At the r²SCAN level, fcc Ni (initial space group Fmmm, No. 69) shows an elastic constant C12 of 181.8 GPa, an elastic constant C44 of 146.3 GPa, a largest on-site spin moment of 0.721 μB, a total energy with respect to the face-centered cubic phase of 0.00 meV per atom, a ν_VRH of 0.296 and a speed of sound (longitudinal, polycrystalline) of 6.309 km s⁻¹. Experiment gives it a C12 of 154.9 GPa (single crystal, 300 K), a C44 of 125 GPa (fcc), an ordered moment of 0.6 μB (for Ni, reduced to saturation at 0 K), a Poisson's ratio of 0.31 (293 K) and a longitudinal speed of sound of 6.04 km/s (polycrystal, 295 K).

According to GGA-PBE, gamma-Fe (remark: not the ground state) has an elastic constant C12 of 142.8 GPa, an elastic constant C44 of 178.9 GPa and a largest on-site spin moment of 1.105 μB. In the lab, it shows a C12 of 122 GPa (fcc, 1428 K), a C44 of 77 GPa (γ (fcc), single crystal, 1428 K, adiabatic, approximate) and an ordered moment of 0.7 μB (γ, for Fe, neutron diffraction).

According to GGA-PBE, Co (Fm-3m) has an elastic constant C12 of 174.1 GPa, an elastic constant C44 of 145.1 GPa, a largest on-site spin moment of 1.641 μB, a ν_VRH of 0.295, a speed of sound (longitudinal, polycrystalline) of 6.213 km s⁻¹ and a transverse sound velocity vt of the polycrystalline aggregate of 3.348 km s⁻¹. Experimentally, it has a C12 of 160 GPa (298 K), a C44 of 92 GPa (298 K) and a Poisson's ratio of 0.337 (β (fcc), 298 K). Experimentally, Co (P63/mmc) has a longitudinal speed of sound of 5.73 km/s (polycrystal). Experimentally, Co (cubic close-packed (fcc), nanocrystalline, Fm-3m) has an ordered moment of 1.8 μB (film, 21.6 nm, for Co, 300 K, SQUID magnetometry). Experimentally, Co (hcp, P63/mmc) has a transverse speed of sound of 3037 m/s (polycrystal).